Lattice constant c: calculated and measured

ThCr2Si2-type Ni2KSe2 (I4/mmm): calculated: DFT (PBE) 13.1 Å | measured: 13.443 Å (diffraction); 13.412 Å (300 K, diffraction)
EuGe2-type BaSi2: calculated: DFT (PBE) 5.343 Å; DFT (PBEsol) 5.206 Å; DFT (r2SCAN) 5.378 Å | measured: 5.33 Å (experimental value quoted from Evers)
CeZnSbO (P4/nmm): calculated: DFT (PBEsol) 9.379 Å; DFT-LDA 9.254 Å | measured: 9.474 Å (powder, 293 K, X-ray diffraction); 9.487 Å (293 K, Guinier powder X-ray diffraction)
NaMnP (P4/nmm): calculated: DFT (PBE) 7.083 Å | measured: 6.884 Å (neutron powder diffraction); 6.858 Å (powder, 15 K, neutron diffraction)
K2Li4UO6 (P-3m1): calculated: hybrid DFT (HSE06) 5.608 Å | measured: 5.338 Å (diffraction)
Gd2SbO2 (I4/mmm): calculated: DFT (PBEsol) 13.28 Å | measured: 13.277 Å (single crystal, 293 K, single-crystal X-ray diffraction)
MgNi (P4/mmm): calculated: DFT (PBEsol) 2.93 Å; DFT (r2SCAN) 3.161 Å | measured: 3.166 Å
V2CSn MAX phase: calculated: DFT (PBEsol) 12.88 Å; DFT (r2SCAN) 12.83 Å | measured: 13.444 Å
LuAu3Al7 (R-3c): calculated: DFT (r2SCAN) 20.89 Å; DFT (PBE) 21.06 Å | measured: 20.913 Å (diffraction)
LiCu2Sn (P63/mmc): calculated: DFT-LDA 7.433 Å | measured: 7.637 Å (ReB3 type superstructure, X-ray powder diffraction); 7.618 Å (single crystal, 290 K, single-crystal X-ray diffraction); 7.62 Å (powder X-ray diffraction)
PbAs2O6 (P-31m): calculated: DFT (r2SCAN) 5.523 Å; hybrid DFT (HSE06) 5.544 Å; DFT (PBEsol) 5.478 Å; DFT (PBE) 5.561 Å | measured: 5.49 Å (PbSb2O6 type); 5.504 Å (powder X-ray diffraction)
SrFe2P2 (I4/mmm): calculated: DFT (PBEsol) 11.07 Å | measured: 11.612 Å (crystal structure determination)